{"formula": "Co3ZnS4", "sg": "#121", "xc": "HSE06", "HSE06 band gap [eV]": 2.52}
{"formula": "CaCrAs", "sg": "P4/nmm", "xc": "HSE06", "HSE06 band gap [eV]": 0.14}
{"formula": "MnV4O5", "sg": "C2/m", "xc": "HSE06", "HSE06 band gap [eV]": 2.59}
{"formula": "MnZnO2", "sg": "#31", "xc": "HSE06", "HSE06 band gap [eV]": 1.82}
{"formula": "Os2RaO6", "sg": "#227", "xc": "HSE06", "HSE06 band gap [eV]": 1.69}
{"formula": "Eu3P2O8", "sg": "#166", "xc": "HSE06", "HSE06 band gap [eV]": 3.21}
{"formula": "Na3GdMn2O6", "sg": "P-1", "xc": "HSE06", "HSE06 band gap [eV]": 3.68}
{"formula": "ReFe2O6", "sg": "#136", "xc": "HSE06", "HSE06 band gap [eV]": 1.30}
{"formula": "CaMnN", "sg": "P42/mmc", "xc": "HSE06", "HSE06 band gap [eV]": 0.00}
{"formula": "OsTiLaO6", "sg": "#84", "xc": "HSE06", "HSE06 band gap [eV]": 1.22}
{"formula": "zinc-blende MnO", "xc": "HSE06", "HSE06 band gap [eV]": 1.94, "experiment": "MnO (Fm-3m): band gap 4.1 eV (powder, O K-edge x-ray emission and absorption)"}
{"formula": "Na13Ni7O20", "sg": "P1", "xc": "HSE06", "HSE06 band gap [eV]": 1.86}
{"formula": "scheelite-type PbWO4", "sg": "I41/a", "xc": "HSE06", "HSE06 band gap [eV]": 4.43, "experiment": "band gap 3.9 eV (scheelite)"}
{"formula": "NiKO2", "sg": "#122", "xc": "HSE06", "HSE06 band gap [eV]": 3.27}
{"formula": "TiFe2O6", "sg": "#149", "xc": "HSE06", "HSE06 band gap [eV]": 2.10}
{"formula": "K2MnIrO6", "sg": "R3", "xc": "HSE06", "HSE06 band gap [eV]": 1.54}
{"formula": "TlCuMnS2", "sg": "P4/nmm", "xc": "HSE06", "HSE06 band gap [eV]": 0.05}
{"formula": "FeCoCsO4", "sg": "#82", "xc": "HSE06", "HSE06 band gap [eV]": 2.81}
{"formula": "Cs3CoFeO5", "sg": "Pm", "xc": "HSE06", "HSE06 band gap [eV]": 2.32}
{"formula": "Fe2Na3O4", "sg": "#20", "xc": "HSE06", "HSE06 band gap [eV]": 1.90}
{"formula": "AlFeNiO4", "sg": "#91", "xc": "HSE06", "HSE06 band gap [eV]": 2.95}
{"formula": "LiMn2Al", "sg": "F-43m", "xc": "HSE06", "HSE06 band gap [eV]": 0.00}
{"formula": "MnBiO3", "sg": "#15", "xc": "HSE06", "HSE06 band gap [eV]": 0.31, "experiment": "band gap 0.9 eV (monoclinic distorted perovskite, powder, soft X-ray emission and absorption)"}
{"formula": "OsAlMn2O6", "sg": "#146", "xc": "HSE06", "HSE06 band gap [eV]": 1.87}